Within r2SCAN meta-GGA, Pt5Ag6 (C2/m) is found to have a volume of 16 Å³/atom. rhombohedral Al36OsTi36Zr35 (R-3m, No. 166) (ISPIN = 1) was studied in r2SCAN meta-GGA, where its volume equals 18 Å³/atom. Within HSEsol, tetragonal ordered Hg0.5Cd0.5Te (P-4m2, No. 115) is found to have a volume of 34 Å³/atom. rhombohedral calcium arsenide (Ca3As2) (R-3c, No. 167) was studied in r2SCAN meta-GGA, where its volume equals 31 Å³/atom. Within r2SCAN meta-GGA, monoclinic CuInMg2Se4 (Cm, No. 8) is found to have a volume of 25 Å³/atom. Within B3LYP, tetragonal As8BiIn3O32Y4 (I-42m, No. 121) is found to have a volume of 13 Å³/atom. orthorhombic FeHfSi (Pnma, No. 62) was studied in GGA-PBEsol, where its volume equals 14 Å³/atom. Within r2SCAN meta-GGA, tetragonal Ge2Pd2Th (I4/mmm, No. 139) is found to have a volume of 19 Å³/atom. Within r²SCAN+rVV10, trigonal H4Mg3O5 (P-3m1, No. 164) is found to have a volume of 8 Å³/atom. monoclinic indium tantalate was studied in HSE06 hybrid DFT, where its volume equals 12 Å³/atom. Experiment gives InTaO4 (P2/c) a volume of 11.98 Å³/atom (diffraction). Within r2SCAN meta-GGA, tetragonal AgAu3Pd4 (I4/mmm, No. 139) is found to have a volume of 16 Å³/atom. Within r2SCAN meta-GGA, Bi3AuSe2 (P-3m1) is found to have a volume of 28 Å³/atom.